DFT results

When Co₄Ti₃ in I4/mmm, #139 is calculated with DFT-PBEsol, the calculated bandgap is 0.0 eV. When cinnabar (HgS) in P3221 (+0.75% biaxial strain in the (11-20) plane) is calculated with r2SCANh, the calculated bandgap is 2.5 eV. Experimentally, unstrained HgS (hexagonal, P3121) has a band gap of 2.0 eV (300 K). We ran DFT-PBEsol on Al₂Ga₂InP₅ in I-4m2, #119 (remark: doubtful: it relaxed to a cell whose proportions differ from the given one's by over 8%) and found that its calculated bandgap is 1.2 eV. When CdIn₄Sb₄Se in R3m, #160 is calculated with DFT-HSE06, the calculated bandgap is 0.3 eV. We ran evGW0@r2SCAN on cubic potassium cadmium fluoride in Pm-3m, #221 (constrained to the RbCdF₃ lattice) and found that its calculated bandgap is 6.7 eV. When CuIn₂YZn in I4mm, #107 is calculated with DFT-HSE06, the calculated bandgap is 0.0 eV. When perovskite yttrium chromite (+1.6% strain along [100], no Poisson relaxation) is calculated with DFT-PBEsol (remark: not the ground state), the calculated bandgap is 1.0 eV. When Mo₃Se₄Te₂ in P3m1, #156 (pressure: 3 GPa) is calculated with r2SCANh, the calculated bandgap is 1.0 eV. When wurtzite gallium arsenide in P6₃mc, #186 (biaxial ε∥ = +3%, (11-20) plane) is calculated with MN15, the calculated bandgap is 2.0 eV. Experimentally, unstrained GaAs (cubic, F-43m) has a band gap of 1.4 eV (298 K). We ran WC on HfIn₃Pd₄ in R-3m, #166 and found that its calculated bandgap is 0.0 eV. We ran MS-B86bl on TiTe₂ (titanium ditelluride) in P6₃mc, #186 and found that its calculated bandgap is 0.0 eV. Measurements on TiTe2 (P-3m1) find a band gap of 0 eV (metallic, no gap). We ran DFT-r2SCAN on AlSbSc₂ in Cmcm, #63 (constrained to the Sc₂SnSb lattice) and found that its calculated bandgap is 0.0 eV. We ran DFT (LDA) on C₄H₁₁NO₂ in P2₁/c, #14 (pressure: 3 GPa) and found that its calculated bandgap is 5.4 eV. We ran GW (G0W0@HSE06) on chalcopyrite CuBSe2 in I-42d and found that its calculated bandgap is 2.4 eV. When Al₄FeMn₄Ni₄Ru₃ in P-43m, #215 is calculated with DFT-HSE06, the calculated bandgap is 0.0 eV. When Mn2CoPt2Pd3 in Amm2 (at 20 GPa) is calculated with DFT-PBEsol, the calculated bandgap is 0.0 eV. When C₄H₉AsO₄S in Pc, #7 is calculated with HSE03, the calculated bandgap is 5.0 eV. We ran DD-r2SCANH on GaHg₂NaS₄ in I-42m, #121 (biaxial ε∥ = +2.25%, (001) plane) and found that its calculated bandgap is 1.7 eV. When AlGaHgNi₃ in Pmmm, #47 (biaxial ε∥ = -0.5%, (001) plane) is calculated with DFT-PBEsol, the calculated bandgap is 0.0 eV. When O (oxygen) in P4₁2₁2, #92 (pressure: 4 GPa) is calculated with rVV10+SOC, the calculated bandgap is 0.0 eV. When RhPt5Cu4 in P4/mmm is calculated with DFT-r2SCAN, the calculated bandgap is 0.0 eV. We ran DFT-r2SCAN on GaTaO4 in P1 and found that its calculated bandgap is 3.4 eV. Measurements on GaTaO4 (P2/c) find a band gap of 4.61 eV (powder, diffuse reflectance). We ran PBEsol+SOC on C15 ScAl2 in Fd-3m (on the lattice of UAl2) and found that its calculated bandgap is 0.0 eV. In the lab, unstrained ScAl2 (C15 (Cu2Mg type), Fd-3m) shows a band gap of 0 eV (a metal, no gap). We ran AM05 on CdPd₂ in P6₃/mmc, #194 and found that its calculated bandgap is 0.0 eV. We ran PBEsol+DMFT on Ba₃CaO₁₀Ti₄ in I4/mmm, #139 and found that its calculated bandgap is 0.0 eV. When A15 AuNb₃ (under uniaxial strain of -0.75% in the [001] direction) is calculated with optB88-vdW, the calculated bandgap is 0.0 eV. In experiments on unstrained AuNb3 (A15, Pm-3n), the band gap is 0 eV (a metal, no gap). We ran N12-SX on C8H6N2O2Se4 in P-1 (-0.8% biaxial strain in the (100) plane) and found that its calculated bandgap is 1.3 eV. We ran DFT-HSE06 on Cu2AuAl in P4/mmm and found that its calculated bandgap is 0.0 eV. When L-LiO₈Ta₃ is calculated with TASK, the calculated bandgap is 4.8 eV. We ran HISS on Fe5Co6In in Immm (+1.6% biaxial strain in the (001) plane, other dimensions held) and found that its calculated bandgap is 0.0 eV. We ran DFT-HSE06 on Ge₂O₆TiZr in Pm, #6 (constrained to the Ge₂HfZrO₆ lattice) and found that its calculated bandgap is 3.5 eV. We ran r2SCAN+D3(BJ) on BaGa₅Ir₂ in Immm, #71 ([001]–[100] shear strain: +4.5%) and found that its calculated bandgap is 0.0 eV.